DFT results

crystal & symmetry & theory & calculated least direct gap [eV] & lab value \\
\hline
Ba4OF6 & P63mc & DFT-r2SCAN & 4.34 & - \\
Li3SrMnN3 & R-3 & DFT-HSE06 & 2.67 & band gap = 1.11 eV (powder, diffuse reflectance) \\